Simulation summary

According to r²SCAN, Mo<sub>12</sub>(CN)N<sub>8</sub> [Imm2] (no spin) has a volume of 11 Å³ per atom.
According to r²SCAN, HfTaAs [Pnma] has a bulk modulus of 180 GPa.
According to r²SCAN, Ce<sub>5</sub>Si<sub>3</sub> [P6<sub>3</sub>/mcm] has a volume of 27 Å³ per atom.
According to r²SCAN, Zr<sub>27</sub>Ti<sub>26</sub>C<sub>54</sub>As [P-1] has a density of 5.85 g/cm³, an energy above competing phases of 117 meV/atom, a cohesive energy of 7.25 eV/atom and a states at Fermi level of 0.18 per eV per atom.
At the r²SCAN level, La<sub>8</sub>Ir<sub>24</sub>ZnGa<sub>15</sub> [Cmm2] shows a shear modulus of 91 GPa and a Young's modulus of 235 GPa.
According to r2SCAN+U+rVV10, Li<sub>4</sub>Fe<sub>3</sub>GaO<sub>8</sub> [P-4m2] has a density of 4.64 g/cm³ and an energy above competing phases of 12 meV/atom.
At the r²SCAN level, a (100)-oriented VMo<sub>4</sub>Ge<sub>3</sub> surface [I4/mcm] (remark: on (100), with the saddle 0.48 eV below the gas) shows a barrier to splitting gaseous NH3 in r2SCAN of 0.00 eV.
According to r²SCAN, cation-ordered rock-salt Li<sub>3</sub>NbO<sub>4</sub> has a magnetic moment of 0.0 μB per atom.
According to r2SCAN+U, distorted infinite-layer CaFeO<sub>2</sub> has a magnetic moment of 0.0 μB per atom.
According to r2SCAN+rVV10, a (131)-oriented Bi<sub>3</sub>GeSe<sub>6</sub> surface [Cmc2<sub>1</sub>] has a surface energy of 0.3 J/m².
According to HSE06 with independent particles, SbB3O6 [C2] (wavelength: 546) has an absorption coefficient at 546 nm on HSE06's bands of 0 per μm, an electronic permittivity by independent particles on HSE06's bands of 3.16 and a Abbe number on HSE06's bands of 42.7.
According to r²SCAN, SmBi<sub>2</sub>O<sub>4</sub>Br [P4/mmm] has an elongation of the equilibrium shape of 1, a flatness of the equilibrium shape of 1.89, a share of the equilibrium shape on its main form of face of 48 %, a mean surface energy of the equilibrium shape of 0.54 J/m², a formation energy of a 5 nm particle of -2.064 eV per atom and a sphericity of the equilibrium shape of 0.87.
According to r²SCAN, Ti<sub>2</sub>MnPdSb<sub>2</sub> [R3m] has a largest atomic moment of 2.56 μB, a magnetisation of 0.00 T and a size of the spin polarisation at Fermi level of 0.00 %.
When PtSe2 (P-3m1) is measured, the density is 9.53 g/cm³. According to r2SCAN+rVV10, 1T-PtSe<sub>2</sub> [P-3m1] has a density of 9.23 g/cm³, an energy above competing phases of -106 meV/atom, a cohesive energy of 4.28 eV/atom and a states at Fermi level of 0.08 per eV per atom.
According to r²SCAN, a (0001)-oriented Li<sub>7</sub>TaO<sub>6</sub> surface [R3] has a surface energy of 0.6 J/m².
At the r²SCAN level, a (001)-oriented ZrNb<sub>2</sub> surface [I4/mmm] shows a surface energy of 1.8 J/m².
At the r²SCAN level, the (011) surface of Sr4TiN4 [P-1] shows a surface energy of 0.9 J/m².
At the r²SCAN level, BeAlB [F-43m] shows a shear modulus of 141 GPa and a Young's modulus of 321 GPa.
According to r²SCAN, a (100)-oriented τ-boride Co<sub>20</sub>Al<sub>3</sub>B<sub>6</sub> surface (slab: large) has an adsorption energy of CH3 by r2SCAN of -0.01 eV.
At the HSE06, as a correction to r2SCAN+rVV10 level, the (11-20) surface of CdAlBiTe [R3m] shows an ionisation energy by HSE06 of 4.93 eV and an electron affinity by HSE06 of 4.05 eV.
At the r²SCAN level, Ti<sub>6</sub>N [P-31m] shows a formation energy of -0.6 eV per atom.
Experimentally, SrAl2O4 (P21) has a band gap of 6.5 eV. At the G0W0 with the Bethe-Salpeter equation (from r2SCAN) level, SrAl<sub>2</sub>O<sub>4</sub> [P2<sub>1</sub>] shows a calculated optical gap by G0W0 and the Bethe-Salpeter equation of 6.53 eV, an energy of the lowest direct exciton by G0W0 and the Bethe-Salpeter equation of 6.63 eV and a calculated binding energy of the exciton that the optical gap counts of 0.76 eV.
At the HSE level, Hg<sub>2</sub>BeTe<sub>3</sub> [Imm2] shows a calculated band gap of 1.0 eV.
At the r²SCAN level, a neutral Zn vacancy in Zn<sub>2</sub>TaN<sub>3</sub> [Cmc2<sub>1</sub>] shows a change of the net moment by a vacancy of 2 μB.